DFT results

Within r²SCAN+DMFT at 600 K with no U on the anions and a fixed double counting, orthorhombic FeCoAs$_2$ in Pmn2$_1$ (double counting: fixed, bands: r2scan, kelvin: 600, wavelength: 5000) is found to have a band gap in the paramagnetic state (DMFT optics) of 0.0 eV, a 5000 nm optical reflectivity within DMFT of 72 %, a DMFT-calculated linear absorption coefficient for 5000 nm light of 15.3 per μm, a ratio of DMFT to DFT optical spectral weight up to 0.5 eV of 96 %, an α$_{sol}$ (flat surface, DMFT) of 48 % and a DMFT luminous transmittance of a 10 nm thick metallic film of 24 %.
Within optB86b-vdW, tetragonal AuPbBi in P4/nmm is found to have a density of 12.96 g/cc and a density of states at the Fermi energy of 0.465 per eV per atom.
CuAuAl4 in P4/mmm was studied in r2SCAN, where its bulk modulus K equals 112 GPa.
Within HSE06, monoclinic Re$_4$Os$_4$Ge$_3$Si$_{10}$ in C2/c is found to have a calculated electronic band gap of 0.74 eV.
tetragonal Cu$_2$BeGeTe$_4$ in I$\bar{4}$ was studied in HSE06+D3, where its net magnetic moment μ equals 0.00 μB/atom.
Within r²SCAN+rVV10, orthorhombic MgAlAsSe in Pmn2$_1$ is found to have a bulk modulus K of 62 GPa.
rhombohedral TiTaC$_2$ in R$\bar{3}$m was studied in r²SCAN, from the Fermi surface, where its average plasma frequency ω$_p$ equals 6.28 eV.
Within PBEsol against the same mixture, WHfRbCsB2O9 in P21 (compare: mixture) is found to have a PBEsol energy relative to the mixture of competing phases of 36 meV/atom.
Within Boltzmann equation in r²SCAN+rVV10, orthorhombic vanadium(V) oxide (V$_2$O$_5$) in Pnma is found to have a ratio of coherence conductivity κ$_c$ to total lattice thermal conductivity κ$_L$ at room temperature (BTE with the r2SCAN functional) of 10.31 %, a highest-to-lowest directional ratio of lattice thermal conductivity κ$_l$ at room temperature obtained by solving the BTE with r2SCAN force constants of 4.70, a lattice thermal conductivity along the least conductive direction at room temperature (dispersion-corrected r2SCAN) of 1.60 W m-1 K-1, an average frequency-normalised phonon broadening at room temperature from r2SCAN including dispersion interactions of 2.6 % and an average lattice thermal conductivity at room temperature from the Boltzmann transport equation with r2SCAN of 3.94 W m-1 K-1. Experiment gives V2O5 (Pmmn) a thermal conductivity of 4.4 W/(m K) (298 K).
Within r2SCAN, Zr7N in R-3 is found to have a calculated electronic band gap of 0.00 eV.
perovskite lanthanum lutetium oxide was studied in HSE06, of the electrons alone, at long wavelengths, where its n$_{max}$ − n$_{min}$ equals 0.051 and its optical refractive index equals 2.016.
The (201) facet of tetragonal Y$_2$NF$_3$ in P$\bar{4}$m2 was studied in r2SCAN, where its γ$_{surf}$ equals 0.89 J m⁻².
Within r2SCAN, NiAs-type aluminium phosphide in P6$_3$/mmc is found to have a density of 3.01 g/cc, an energy above the convex hull of competing phases of 309 meV/atom, an atomization energy per atom of 3.92 eV/atom and a density of states at the Fermi energy of 0.10 per eV per atom. In the lab, AlP (F-43m) shows a density of 2.42 g/cm³. In the lab, AlP (zincblende, F-43m) shows a cohesive energy of 198 kcal/mol.
Within r2SCAN, hexagonal Zn$_2$Mo$_3$O$_8$ in P6$_3$mc is found to have a density of 6.36 g/cc, an energy above the convex hull of competing phases of -31 meV/atom and an atomization energy per atom of 5.27 eV/atom.
Within HSE06, trigonal ScAl$_3$N$_4$ in P3m1 is found to have a net magnetic moment μ of 0.00 μB/atom.
tetragonal silver dichloride (AgCl$_2$) in I4$_1$/amd was studied in r2SCAN, where its minimum ħω_p over polarizations equals 0.91 eV, its middle principal plasma frequency normalised by the highest equals 1, its solar absorptance of a flat surface equals 43 %, its visible light transmittance of a film 10 nm thick equals 69 %, its −ε$_1$/ε$_2$ at 633 nm equals 0.50 and its reflectance R at λ = 633 nm equals 59 %.
Within r²SCAN, with independent particles, orthorhombic Co$_5$B$_{16}$ in Pmma is found to have a film extinction coefficient at 365 nm of 1.89 and a film n at 365 nm of 2.76.
tetragonal lithium gallium oxide (LiGaO$_2$) in P4$_1$2$_1$2 was studied in r2SCAN, where its calculated electronic band gap equals 3.99 eV. In experiments on LiGaO2 (Pna21), the optical gap is 5.6 eV (at an unstated temperature, on a sample made by ion exchange).
Within r2SCAN, GaAl4As5 in I-4 is found to have a bulk modulus K of 75 GPa.
Within r2SCAN, monoclinic ZrSnO$_4$ in P2/c is found to have an ion-clamped dielectric constant (r²SCAN) of 4.42.
cubic ScCu$_2$Al in Fm$\bar{3}$m was studied in r2SCAN, where its bulk modulus K equals 119 GPa.
Within r2SCAN, rhombohedral LiMgTi$_2$TaC$_2$O$_3$ in R3m is found to have a volume per atom of 10.0 Å3/atom.
Within r²SCAN+rVV10, tetragonal Ca$_4$SbBr$_5$ in I4$_1$/amd is found to have an ε$_s$ of 8.9.
Within r2SCAN, tetragonal Sr$_4$LaBiTe$_4$ in I4/m is found to have a net magnetic moment μ of 0.00 μB/atom.